{"formula": "ZnTe", "sg": "P63mc", "case": "+0.75% uniaxial strain along [11-20]", "xc": "PBEsol", "calculated minimum vertical band gap [eV]": 1.252, "observed": "unstrained ZnTe (F-43m): band gap = 2.26 eV (bulk)"}
{"formula": "half-Heusler CoTiSb", "case": "-2.4% biaxial strain in the (111) plane", "xc": "PBE", "atomic volume [A^3/atom]": 16.6}
{"formula": "NbAgLi2O4", "sg": "P-6m2, No. 187", "xc": "MACE-MPA-0 (machine-learned potential)", "remark": "without LO-TO splitting", "top zone-centre optical mode [cm⁻¹]": 694}
{"formula": "Zn4Sn2SiGeO12", "sg": "R3", "case": "at 10 GPa", "xc": "HSE06@PBE", "calculated energy gap [eV]": 3.79}
{"formula": "SnWS2Se2", "sg": "P2/m", "case": "at 2 GPa", "xc": "LDA", "average DOS within approximately ±0.2 eV of the Fermi level [states/eV per atom]": 0.423}
{"formula": "PdCo", "sg": "C2/m, No. 12", "case": "-0.5% biaxial strain in the (100) plane", "xc": "PBE", "average DOS within approximately ±0.2 eV of the Fermi level [states/eV per atom]": 1.158, "average Fermi velocity [10⁵ m/s]": 2.678, "spin polarization P close to the Fermi level [%]": -77.90, "largest local magnetic moment (spin contribution) [μB]": 1.961, "strain energy [meV atom⁻¹]": 0.664, "avg. in-plane stress (+ = tension) [GPa]": -1.748, "observed": "unstrained PdCo (alloy, Fm-3m): ordered moment = 2 μB (for Co, neutron diffuse scattering)"}
{"formula": "CdPbSSe", "sg": "R3m, No. 160", "case": "+1.5% biaxial strain in the (0001) plane", "xc": "vdW-DF-C09", "m_e* [m_0]": 0.21}
{"formula": "HfTiO2", "sg": "R-3m", "case": "at 5 GPa", "xc": "PBEsol", "cell length a [Å]": 2.873, "unit-cell parameter c [Å]": 17.18, "density [g cm⁻³]": 10.47, "mean distance to the closest neighbouring atom [Å]": 2.159, "shortest Ti–neighbor distance in the first coordination shell [Å]": 2.125, "maximum distance from Ti to its first-shell neighbors [Å]": 2.125}